hexagonal tantalum diboride, compare: mixture by RPBE → V_RPBE 9.35 Å³/atom, E_form (GGA-RPBE) -0.634 eV/atom; vs experimental value: volume 8.90 Å³/atom (diffraction), formation enthalpy -209.2 kJ/mol, or -0.72274 eV/atom (298 K)